{"compound": "monoclinic LiSr2Fe2N3", "space_group": "C2/c", "method": "DFT (r2SCAN)", "formation energy [eV/atom]": -0.70}
{"compound": "rhombohedral Ga2O3", "space_group": "R3m", "method": "r2SCAN+rVV10", "volume [Å³/atom]": 11.0, "measured": "Ga2O3 (C2/m): volume = 10.44 Å³/atom (273 K, diffraction)"}